Calculated properties

When BNbO4 (I41/amd) is measured, the volume is 8.81 Å³/atom (diffraction). SevenNet-0 (machine-learned potential) predicts that zircon-type BNbO$_4$ has a volume of 9.2 Å³/atom.
GFN1-xTB (tight binding) predicts that Al$_5$InAs$_2$P$_4$ (space group P1) has a volume of 22.2 Å³/atom.
In the lab, Sc2O3 (Ia-3) shows a volume of 11.92 Å³/atom (diffraction). DFT (PBEsol) predicts that Sc$_2$O$_3$ (space group R3m) has a volume of 12.0 Å³/atom.
DFT (PBEsol) predicts that In$_3$Al$_2$P$_3$As$_2$ (space group Cm) has a volume of 24.2 Å³/atom.
DFT-LDA gives MgCdS$_2$ (space group P3m1) a volume of 22.9 Å³/atom.
PET-OMAD-S (machine-learned potential) predicts that Ge$_4$SnSiN$_8$ (space group Pm) has a volume of 12.7 Å³/atom.
PET-OMAD-S (machine-learned potential) gives CdZnTe$_2$ (space group P3m1) a volume of 31.1 Å³/atom.
DFT (PBE) gives Hg$_3$S$_2$Te (space group P3m1) a volume of 30.0 Å³/atom.